B1 zirconium carbide; DFT-PBEsol; D(E) averaged from about 0.2 eV below to about 0.2 eV above EF: 0.153 states/eV per atom; average Fermi velocity: 5.600 10⁵ m/s; polycrystalline shear modulus in the Voigt-Reuss-Hill approximation: 171.0 GPa; VRH-averaged elastic modulus E: 413.5 GPa; C11: 498.9 GPa; C12: 105.7 GPa; vs experiment: shear modulus = 172 GPa (single crystal, 298 K), Young's modulus = 406.7 GPa (cubic, ceramic, ASTM E1876 dynamic Young's modulus measurement), C11 = 472 GPa (rock salt, single crystal), C12 = 98.7 GPa (single crystal, 298 K, carbon-deficient, ZrC0.89 to ZrC0.94)
trigonal HfMoN2 (space group P-3m1); WC (remark: doubtful); D(E) averaged from about 0.2 eV below to about 0.2 eV above EF: 0.254 states/eV per atom
trigonal ordered Mo0.5W0.5N (space group P-3m1); DFT (LDA); D(E) averaged from about 0.2 eV below to about 0.2 eV above EF: 0.452 states/eV per atom; average Fermi velocity: 7.188 10⁵ m/s
cubic Cl6NbTi (space group Fm-3m), at 4 GPa; WC; D(E) averaged from about 0.2 eV below to about 0.2 eV above EF: 0.537 states/eV per atom
Ti2WN3 (space group I4/mmm); LAK; D(E) averaged from about 0.2 eV below to about 0.2 eV above EF: 0.497 states/eV per atom
tetragonal AlMoW (space group I4mm); SCAN; D(E) averaged from about 0.2 eV below to about 0.2 eV above EF: 0.737 states/eV per atom; average Fermi velocity: 3.765 10⁵ m/s
Fe4Co3Mn (space group Cmmm); DFT (r2SCAN); D(E) averaged from about 0.2 eV below to about 0.2 eV above EF: 0.436 states/eV per atom; spin polarization near the Fermi level: -34.33 %; maximum local spin moment: 3.209 μB
monoclinic GeNi3PdSi3 (space group Pm), -2% uniaxial strain along [010]; DFT-PBE; D(E) averaged from about 0.2 eV below to about 0.2 eV above EF: 0.338 states/eV per atom; total energy per atom referenced to zero strain: 0.915 meV atom⁻¹; applied uniaxial stress (σ > 0 for tension): -0.828 GPa
HfTi3Si4 (space group Pmmm), +3% biaxial strain in the (010) plane; DFT-PBE (remark: doubtful: the k-mesh, or the interpolation on it, may be too coarse); D(E) averaged from about 0.2 eV below to about 0.2 eV above EF: 0.534 states/eV per atom
monoclinic silver (space group C2/m), +1.2% biaxial strain in the (001) plane; DFT (LDA); D(E) averaged from about 0.2 eV below to about 0.2 eV above EF: 0.256 states/eV per atom; average Fermi velocity: 14.41 10⁵ m/s; total energy per atom referenced to zero strain: 1.566 meV atom⁻¹; mean in-plane stress σ∥ (positive = tensile): 1.145 GPa
orthorhombic MoSi4Ti (space group F222), +1.5% uniaxial strain along [001]; DFT-PBE; D(E) averaged from about 0.2 eV below to about 0.2 eV above EF: 0.370 states/eV per atom; total energy per atom referenced to zero strain: 3.004 meV atom⁻¹; applied uniaxial stress (σ > 0 for tension): 4.492 GPa
Fe3PdN (space group Pm-3m), +3% biaxial strain in the (001) plane, other dimensions held; DFT-PBEsol; D(E) averaged from about 0.2 eV below to about 0.2 eV above EF: 0.867 states/eV per atom; spin polarization near the Fermi level: -68.52 %; maximum local spin moment: 2.657 μB; mean in-plane stress σ∥ (positive = tensile): 12.80 GPa
tetragonal CdCu2O4Pb (space group P4mm); rev-vdW-DF2; D(E) averaged from about 0.2 eV below to about 0.2 eV above EF: 0.285 states/eV per atom; spin polarization near the Fermi level: -5.67 %
monoclinic Al3Cu4Ru3 (space group Pm); DFT (r2SCAN); D(E) averaged from about 0.2 eV below to about 0.2 eV above EF: 0.493 states/eV per atom
monoclinic Fe2NiPt (space group C2/m); DFT-PBEsol; D(E) averaged from about 0.2 eV below to about 0.2 eV above EF: 0.855 states/eV per atom; average Fermi velocity: 3.137 10⁵ m/s; spin polarization near the Fermi level: -58.39 %; maximum local spin moment: 2.789 μB
cubic BaBiNaNbO6 (space group F-43m), at 12 GPa; DFT-PBE; D(E) averaged from about 0.2 eV below to about 0.2 eV above EF: 0.168 states/eV per atom
rhombohedral CNTaV (space group R3m); AM05; D(E) averaged from about 0.2 eV below to about 0.2 eV above EF: 0.426 states/eV per atom; average Fermi velocity: 4.684 10⁵ m/s
orthorhombic ordered Hf0.5Zr0.25Ti0.25N (space group Cmmm), +3.6% shear strain between [001] and [010]; DFT-PBE; D(E) averaged from about 0.2 eV below to about 0.2 eV above EF: 0.373 states/eV per atom; total energy per atom referenced to zero strain: 6.049 meV atom⁻¹; shear stress τ: 4.728 GPa
NaMoS3 (space group Pm-3m); DFT-PBEsol; D(E) averaged from about 0.2 eV below to about 0.2 eV above EF: 0.549 states/eV per atom
B19 IrMo; DFT-PBEsol; D(E) averaged from about 0.2 eV below to about 0.2 eV above EF: 0.661 states/eV per atom; average Fermi velocity: 5.543 10⁵ m/s; isotropically averaged Drude plasma energy: 6.948 eV; ρ0λ averaged over transport directions: 6.709 10⁻¹⁶ Ω m²
rhombohedral AlCu (space group R-3m), -1% biaxial strain in the (0001) plane; DFT-PBE; D(E) averaged from about 0.2 eV below to about 0.2 eV above EF: 0.325 states/eV per atom; average Fermi velocity: 9.011 10⁵ m/s
tetragonal C2TaTi (space group P4/mmm), -1% uniaxial strain along [100]; DFT (r2SCAN); D(E) averaged from about 0.2 eV below to about 0.2 eV above EF: 0.280 states/eV per atom; average Fermi velocity: 7.292 10⁵ m/s; total energy per atom referenced to zero strain: 1.826 meV atom⁻¹; applied uniaxial stress (σ > 0 for tension): -5.485 GPa
SbB3N4 (space group Pmm2), on the lattice of AlB3N4; rev-vdW-DF2; D(E) averaged from about 0.2 eV below to about 0.2 eV above EF: 0.350 states/eV per atom
TiSi (space group Cmmm); DFT (LDA); D(E) averaged from about 0.2 eV below to about 0.2 eV above EF: 0.550 states/eV per atom